First-principles data

- CdFe2O4 (I41/amd), biaxially strained by +2% in the (001) plane: PBEsol+U net magnetization 0.00 μ_B/atom
- Sc2InAlO6 (R3), under an applied pressure of 4 GPa: r²SCAN theoretical bandgap 4.69 eV
- CeZn5 (P6/mmm): r²SCAN net magnetization 0.17 μ_B/atom
- CsYCdSe3 (Cmcm), strained +1.2% in shear between [010] and [001]: LDA theoretical bandgap 2.07 eV; vs experiment: CsYCdSe3 (Cmcm): optical gap 2.54 eV (for light along the 11.1 Å axis, at an unstated temperature, by optical absorption, on a single crystal)